Simulation summary

Crystal; Symmetry; System; Method; Remark; Result; experiment
NbMo5Ir2; P-4m2; -; rVV10; -; D(E) averaged from about 0.2 eV below to about 0.2 eV above EF 1.161 states/eV per atom; -
HfCoNiSi3; R3m; -; PBEsol; -; D(E) averaged from about 0.2 eV below to about 0.2 eV above EF 0.351 states/eV per atom; -
tungsten tetraboride (WB4); P6_3/mmc; -; r²SCAN; -; "D(E) averaged from about 0.2 eV below to about 0.2 eV above EF 0.097 states/eV per atom; Hill shear modulus 229.3 GPa; VRH-averaged elastic modulus E 550.4 GPa; C11 569.5 GPa; C12 123.6 GPa; C13 109.2 GPa"; -
bcc molybdenum; -; +0.8% biaxial strain in the (111) plane; r²SCAN; -; "D(E) averaged from about 0.2 eV below to about 0.2 eV above EF 0.570 states/eV per atom; mean magnitude of the group velocity on the Fermi surface 8.320 10⁵ m/s; Drude ħω_p (rms average over x, y and z) 8.581 eV; intraband plasma energy for polarisation parallel to the basal plane 8.586 eV; ħω_p,c 8.569 eV; mean ρ0 × λ over crystal directions 6.289 10⁻¹⁶ Ω m²"; "Mo (Im-3m): product of resistivity and mean free path 7.7 10⁻¹⁶ Ω m² (film, 295 K, by Fuchs' model, Fuchs-Sondheimer fit of resistivity against thickness); unstrained Mo (Im-3m): plasma energy 7.2 eV (295 K, Drude fit), plasma energy 7.5 eV, plasma energy 5.78 eV (from infrared Drude fit, optical)"
Ti2V2Ru; R-3m; -; HSE06; -; D(E) averaged from about 0.2 eV below to about 0.2 eV above EF 0.735 states/eV per atom; -
CaAgI5Br; P1; -; HSE12s; -; D(E) averaged from about 0.2 eV below to about 0.2 eV above EF 0.346 states/eV per atom; -
CuGa2Te4; P-42m; -; LAK; -; D(E) averaged from about 0.2 eV below to about 0.2 eV above EF 0.487 states/eV per atom; -
CuBiOTe; P4/nmm; +0.75% uniaxial strain along [100]; PBEsol; -; "D(E) averaged from about 0.2 eV below to about 0.2 eV above EF 0.100 states/eV per atom; strain-induced change in total energy 0.303 meV/atom; uniaxial stress (+ tensile, − compressive) 0.701 GPa"; -
CrSnO2; P6_3/mmc; +1.5% biaxial strain in the (11-20) plane, other dimensions held; PBEsol; doubtful: the average over energy may be far from the value at the Fermi level itself, and can even change the other way; "D(E) averaged from about 0.2 eV below to about 0.2 eV above EF 0.172 states/eV per atom; spin polarization near the Fermi level 42.18 %"; -
ZrSnSe2Te2; C2/m; -; HSE06; -; D(E) averaged from about 0.2 eV below to about 0.2 eV above EF 0.311 states/eV per atom; -
TaVAu6; Cmmm; -; PBEsol; -; "D(E) averaged from about 0.2 eV below to about 0.2 eV above EF 0.714 states/eV per atom; spin polarization near the Fermi level 46.17 %; Hill shear modulus 52.07 GPa; VRH-averaged elastic modulus E 142.8 GPa; maximum atom-resolved spin moment 2.167 μ_B; Hill-averaged Poisson ratio 0.371"; -
RbRaF6; Pm-3; +1% uniaxial strain along [001]; r²SCAN; -; "D(E) averaged from about 0.2 eV below to about 0.2 eV above EF 1.360 states/eV per atom; strain-induced change in total energy 0.167 meV/atom; uniaxial stress (+ tensile, − compressive) 0.247 GPa"; -
Mo2Si; P-62m; -; optB86b-vdW; -; D(E) averaged from about 0.2 eV below to about 0.2 eV above EF 0.617 states/eV per atom; -
La4In4SeS; C2/m; -; HSE06; -; D(E) averaged from about 0.2 eV below to about 0.2 eV above EF 0.230 states/eV per atom; -
Sr2MnO2Cl2; I4/mmm; -; LDA; -; "D(E) averaged from about 0.2 eV below to about 0.2 eV above EF 0.339 states/eV per atom; spin polarization near the Fermi level -72.85 %; maximum atom-resolved spin moment 3.662 μ_B"; -
TaSi2C3; P3m1; on the lattice of TiSi2C3; LDA; -; D(E) averaged from about 0.2 eV below to about 0.2 eV above EF 0.402 states/eV per atom; -